DFT results

tetragonal Sr2RuSnO6 (space group I4/m), +1.6% strain applied along the [001] axis by PBEsol → cell volume per atom 12.7 Å^3/atom
GeSi11 (space group C2) by Tersoff (force field) → Hill-averaged shear modulus G_H 52.54 GPa, Young's modulus E in the Hill approximation 133.3 GPa, Hill-averaged Poisson ratio 0.268, theoretical Vickers hardness (H_v, empirical model) 7.934 GPa, aggregate compressional wave velocity V_P 7.972 km/s, v_t (polycrystal) 4.487 km/s
tetragonal NaMgAs (space group P4/nmm), +1.2% (001) biaxial strain by LDA → calculated energy band gap 0.76 eV
stishovite (silica) by CHGNet 0.3.0 (machine-learned potential) → cell volume per atom 8.0 Å^3/atom [experiment: volume 7.77 Å³/atom (diffraction)]
tetragonal NiIn2O4 (space group I4/mmm) by PBEsol → net magnetization 0.07 μB per atom
rhombohedral ordered Cs0.5K0.5Cl (space group R-3m), at 6 gigapascals by r2SCAN → cell volume per atom 29.4 Å^3/atom
monoclinic CrMnB8 (space group P2/m) by MS2 (remark: doubtful: it includes the strain energy of another functional's geometry) → ΔE_f -0.22 eV/atom
CsCl-type ruthenium monosilicide (space group Pm-3m), -3% strain applied along the [001] axis by PET-MAD-S 1.6 (machine-learned potential) (remark: without LO-TO splitting) → highest phonon wavenumber at q = 0 (without LO–TO splitting) 262 cm-1
MgGeCSe (space group R3m) by LDA → ΔE_f 0.37 eV/atom
cubic MnV (space group Pm-3m) by PBE → elastic modulus C44 90.92 GPa, Hill-averaged Poisson ratio 0.286, aggregate compressional wave velocity V_P 7.388 km/s, v_t (polycrystal) 4.047 km/s, Debye temperature (elastic) 589.5 K
monoclinic InGa3Al2N6 (space group Cm), -2% (001) biaxial strain by PBE → cell volume per atom 11.7 Å^3/atom
TaWMo (space group Fmm2), +1.6% biaxial strain in the (001) plane by EAM (force field) → E(ε) − E(0) 10.66 meV per atom, average of the two in-plane principal stresses (tension taken as positive) 6.313 GPa